DFT results

We ran GGA-PBE on TaPb2BiO6 in Fm-3m and found that its density ρ is 9.405 g/cm³, its mean nearest-neighbor separation is 2.234 angstrom, its a-axis lattice constant is 8.599 angstrom and its ⟨dNN⟩ (Bi site, 6-fold coordination) is 2.307 angstrom.

When GaCuOS in P3m1 is calculated with GGA-PBEsol, the density ρ is 5.069 g/cm³, the mean nearest-neighbor separation is 2.102 angstrom, the a-axis lattice constant is 3.463 angstrom, the unit cell dimension c is 5.720 angstrom and the ⟨dNN⟩ (S site, 4-fold coordination) is 2.193 angstrom.

We ran GGA-PBE on AgLi7O4 in P-43m and found that its density ρ is 3.189 g/cm³, its mean nearest-neighbor separation is 2.051 angstrom, its a-axis lattice constant is 4.860 angstrom and its ⟨dNN⟩ (Ag site, 10-fold coordination) is 2.367 angstrom.

We ran GGA-PBEsol on BiInAu4 in R3 and found that its density ρ is 15.27 g/cm³, its mean nearest-neighbor separation is 2.859 angstrom, its a-axis lattice constant is 5.550 angstrom, its unit cell dimension c is 13.60 angstrom and its ⟨dNN⟩ (Bi site, 16-fold coordination) is 3.296 angstrom.

We ran GGA-PBEsol on GaHg2BC2 in P-6m2 and found that its density ρ is 9.192 g/cm³, its mean nearest-neighbor separation is 2.205 angstrom, its a-axis lattice constant is 3.070 angstrom, its unit cell dimension c is 11.19 angstrom and its ⟨dNN⟩ (Hg site, 12-fold coordination) is 3.089 angstrom.

We ran GGA-PBE on Fe2YSb2 in I4/mmm and found that its density ρ is 7.062 g/cm³, its mean nearest-neighbor separation is 2.754 angstrom, its a-axis lattice constant is 3.901 angstrom, its unit cell dimension c is 13.72 angstrom and its ⟨dNN⟩ (Y site, 8-fold coordination) is 3.217 angstrom.

When SnGe in P63mc (at 6 GPa) is calculated with GGA-PBEsol, the density ρ is 6.115 g/cm³, the mean nearest-neighbor separation is 2.563 angstrom and the shortest Sn nearest-neighbor distance is 2.563 angstrom.

We ran GGA-PBE on NbFeCa2O6 in Amm2 and found that its density ρ is 4.398 g/cm³, its mean nearest-neighbor separation is 2.047 angstrom, its a-axis lattice constant is 7.996 angstrom, its cell length b is 5.520 angstrom, its unit cell dimension c is 5.558 angstrom and its ⟨dNN⟩ (Ca site, 12-fold coordination) is 2.793 angstrom.

When PbGe5Si10 in P1 is calculated with GGA-PBEsol, the density ρ is 4.055 g/cm³, the mean nearest-neighbor separation is 2.379 angstrom, the a-axis lattice constant is 6.840 angstrom, the cell length b is 7.897 angstrom, the unit cell dimension c is 7.897 angstrom and the ⟨dNN⟩ (Pb site, 4-fold coordination) is 2.588 angstrom.

We ran GGA-PBE on Zn2SeTe in Cm and found that its density ρ is 5.318 g/cm³ and its mean nearest-neighbor separation is 2.537 angstrom.

We ran GGA-PBEsol on Hg4SSeTe2 in Pm and found that its density ρ is 7.857 g/cm³, its mean nearest-neighbor separation is 2.647 angstrom, its a-axis lattice constant is 7.267 angstrom, its cell length b is 4.432 angstrom, its unit cell dimension c is 7.669 angstrom and its β (conventional cell) is 90.04 °.

When BeLa in Pm-3m is calculated with GGA-PBEsol, the density ρ is 5.478 g/cm³, the mean nearest-neighbor separation is 3.077 angstrom, the a-axis lattice constant is 3.553 angstrom and the ⟨dNN⟩ (Be site, 8-fold coordination) is 3.077 angstrom.

When AlGe2TaO6 in Fm-3m is calculated with GGA-PBEsol, the density ρ is 6.654 g/cm³, the mean nearest-neighbor separation is 2.044 angstrom, the a-axis lattice constant is 7.654 angstrom and the ⟨dNN⟩ (Al site, 6-fold coordination) is 1.866 angstrom.

When Zr2SSe3 in P-3m1 (P-3m1 order with 12% unlike pairs) is calculated with rev-vdW-DF2, the density ρ is 5.086 g/cm³, the mean nearest-neighbor separation is 2.651 angstrom, the a-axis lattice constant is 3.741 angstrom and the unit cell dimension c is 24.32 angstrom.

We ran r²SCAN on Pb2Cd4S3Se3 in P3m1 and found that its density ρ is 5.478 g/cm³, its mean nearest-neighbor separation is 2.643 angstrom, its a-axis lattice constant is 4.290 angstrom, its unit cell dimension c is 22.77 angstrom and its ⟨dNN⟩ (Pb site, 4-fold coordination) is 2.905 angstrom.

When Pb7CaZr8O24 in Pm-3m is calculated with GGA-PBE, the density ρ is 7.396 g/cm³, the mean nearest-neighbor separation is 2.260 angstrom, the a-axis lattice constant is 8.362 angstrom and the ⟨dNN⟩ (Pb site, 12-fold coordination) is 2.963 angstrom.

We ran GGA-PBE on SnZnCdO4 in Pmc21 (at 16 GPa) and found that its density ρ is 7.630 g/cm³, its mean nearest-neighbor separation is 2.072 angstrom, its shortest bond length from Cd to its first coordination sphere is 2.177 angstrom, its largest Cd–ligand distance in the first coordination shell is 2.418 angstrom and its relative change in volume ΔV/V0 is -16.77 %.

We ran r²SCAN on A15 IrMo3 (+0.75% biaxial strain in the (110) plane) and found that its density ρ is 12.86 g/cm³, its mean nearest-neighbor separation is 2.561 angstrom, its shortest bond length from Ir to its first coordination sphere is 2.769 angstrom, its largest Ir–ligand distance in the first coordination shell is 2.797 angstrom and its out-of-plane strain ε⊥ for the (110) orientation is -0.728 %.

When Ga4P2AsSb in Pm is calculated with GGA-PBE, the density ρ is 4.690 g/cm³, the mean nearest-neighbor separation is 2.435 angstrom, the a-axis lattice constant is 7.041 angstrom, the cell length b is 4.062 angstrom, the unit cell dimension c is 7.051 angstrom and the β (conventional cell) is 109.3 °.

When Mg2BiVN4 in I-4m2 is calculated with GGA-PBEsol, the density ρ is 6.822 g/cm³, the mean nearest-neighbor separation is 2.151 angstrom, the a-axis lattice constant is 4.419 angstrom, the unit cell dimension c is 9.089 angstrom and the ⟨dNN⟩ (V site, 6-fold coordination) is 2.155 angstrom.

When SnVSe4 in P2/m is calculated with PBE+D3(BJ), the density ρ is 6.004 g/cm³, the mean nearest-neighbor separation is 2.537 angstrom, the a-axis lattice constant is 5.679 angstrom, the cell length b is 3.557 angstrom, the unit cell dimension c is 6.651 angstrom and the β (conventional cell) is 91.81 °.

When YMn3Ta3Ge6 in P6mm is calculated with GGA-PBEsol, the density ρ is 9.771 g/cm³, the mean nearest-neighbor separation is 2.560 angstrom, the a-axis lattice constant is 5.388 angstrom, the unit cell dimension c is 8.329 angstrom and the ⟨dNN⟩ (Ta site, 10-fold coordination) is 2.731 angstrom.

We ran GGA-PBEsol on Ni3O4 in Fd-3m (+2% biaxial strain in the (001) plane) and found that its density ρ is 6.134 g/cm³, its mean nearest-neighbor separation is 1.895 angstrom, its shortest bond length from O to its first coordination sphere is 1.889 angstrom, its largest O–ligand distance in the first coordination shell is 1.941 angstrom and its out-of-plane strain ε⊥ for the (001) orientation is -2.713 %.

We ran GGA-PBEsol on CuIn2 in Fm-3m (+0.8% uniaxial strain along [001]) and found that its density ρ is 7.901 g/cm³, its mean nearest-neighbor separation is 2.715 angstrom, its shortest bond length from In to its first coordination sphere is 2.715 angstrom, its largest In–ligand distance in the first coordination shell is 2.715 angstrom and its avg. transverse strain εT is -0.188 %.

We ran GGA-PBEsol on PtPd2Fe in Pmmm and found that its density ρ is 13.67 g/cm³, its mean nearest-neighbor separation is 2.664 angstrom, its a-axis lattice constant is 2.702 angstrom, its cell length b is 3.826 angstrom, its unit cell dimension c is 5.449 angstrom and its ⟨dNN⟩ (Pd site, 12-fold coordination) is 2.711 angstrom.

We ran GGA-PBE on Li7InO4 in C2/m and found that its density ρ is 2.385 g/cm³, its mean nearest-neighbor separation is 1.866 angstrom, its a-axis lattice constant is 7.063 angstrom, its cell length b is 5.979 angstrom, its unit cell dimension c is 7.497 angstrom and its β (conventional cell) is 90.62 °.

We ran r²SCAN on InSc4BP6 in P3m1 and found that its density ρ is 3.019 g/cm³, its mean nearest-neighbor separation is 2.425 angstrom, its a-axis lattice constant is 4.348 angstrom, its unit cell dimension c is 16.50 angstrom and its mean distance between the P site and its first-shell neighbors is 2.553 angstrom.

We ran r²SCAN on BaCaZr2O6 in P4/mmm and found that its density ρ is 5.266 g/cm³, its mean nearest-neighbor separation is 2.236 angstrom, its a-axis lattice constant is 4.158 angstrom, its unit cell dimension c is 8.312 angstrom and its ⟨dNN⟩ (Ba site, 12-fold coordination) is 2.983 angstrom.

When TiMoB2 in I41md is calculated with GGA-PBE, the density ρ is 6.641 g/cm³, the mean nearest-neighbor separation is 2.093 angstrom, the a-axis lattice constant is 3.126 angstrom, the unit cell dimension c is 16.93 angstrom and the ⟨dNN⟩ (Ti site, 7-fold coordination) is 2.362 angstrom.

We ran GGA-PBEsol on V3HfSe8 in P1 and found that its density ρ is 6.665 g/cm³, its mean nearest-neighbor separation is 2.494 angstrom, its a-axis lattice constant is 6.089 angstrom, its cell length b is 6.214 angstrom, its unit cell dimension c is 6.425 angstrom and its ⟨dNN⟩ (V site, 7-fold coordination) is 2.560 angstrom.

When NaCsS in P4/nmm is calculated with GGA-PBE, the density ρ is 3.345 g/cm³, the mean nearest-neighbor separation is 3.124 angstrom, the a-axis lattice constant is 4.838 angstrom, the unit cell dimension c is 7.973 angstrom and the ⟨dNN⟩ (S site, 4-fold coordination) is 2.866 angstrom. Experiment gives NaCsS (P4/nmm) a = 4.821, c = 7.856 Å (diffraction).

We ran GGA-PBEsol on MgCdSSe in R3m and found that its density ρ is 4.054 g/cm³, its mean nearest-neighbor separation is 2.494 angstrom, its a-axis lattice constant is 4.164 angstrom, its unit cell dimension c is 20.27 angstrom and its ⟨dNN⟩ (Mg site, 4-fold coordination) is 2.525 angstrom.